DFT results

In experiments on unstrained CaF2 (cubic, Fm-3m), the density is 3.18 g/cm³ (293 K). When fluorite CaF₂ (biaxially strained by -1% in the (001) plane) is calculated with DFT-PBEsol, the density is 3.292 g/cm³, the mean distance to the nearest neighbour is 2.339 Å, the shortest distance from Ca to its first shell of neighbours is 2.339 Å, the longest distance from Ca to its first shell of neighbours is 2.339 Å and the strain normal to the (001) plane is 0.595 %.
Measurements on unstrained Fe (Im-3m) find a volume of 11.64 Å³/atom (10 K, diffraction). We ran DFT-PBE on epsilon-Fe (+1.5% uniaxial deformation along [112̄0]) (remark: doubtful) and found that its volume is 10.2 Å³ per atom.